{"compound": "Al12Zr3Sc", "space_group": "No. 99", "method": "MACE-MPA-0 (machine-learned potential)", "lowest Γ-point phonon frequency excluding acoustic modes (imaginary reported as negative) [cm^-1]": 76.73}
{"compound": "Td-WSe2", "space_group": "Pmn21", "method": "PBE+D3(BJ)", "formation enthalpy [eV/atom]": -0.45, "lab value": "WSe2 (P63/mmc): formation enthalpy -185.3 kJ/mol (298 K)"}
{"compound": "SnCoCu2S4", "space_group": "No. 42", "method": "DFT (r2SCAN)", "largest on-site spin moment [Bohr magnetons]": 2.311}
{"compound": "VTaO5", "space_group": "No. 31", "system": "+1.6% biaxial strain in the (010) plane", "method": "PET-OMAD-S+D3(BJ) (machine-learned potential)", "atomic volume [Å^3/atom]": 13.0, "lab value": "unstrained VTaO5 (Pnma): volume 16.19 Å³/atom (diffraction)"}